Task: estimate the PET-OMAD-S (machine-learned potential) result for silicon(IV) oxide (SiO2) (No. 141).
Answer: atomic volume 8.6 A^3/atom
In the lab, SiO2 (P3121) shows a volume of 12.62 Å³/atom (diffraction).

Q: What does PBE give for CN3Ti3W (No. 156) (under uniaxial strain of +0.5% in the [11-20] direction)?
A: The atomic volume is 10.2 A^3/atom.

Q: What does PBEsol give for CdHgTe2 (No. 156)?
A: The atomic volume is 34.2 A^3/atom.

Q: What does MACE-MPA-0 (machine-learned potential) give for Ge2Si3 (No. 160) (ε_biax = -1.2% in the (0001) plane)?
A: The atomic volume is 21.1 A^3/atom.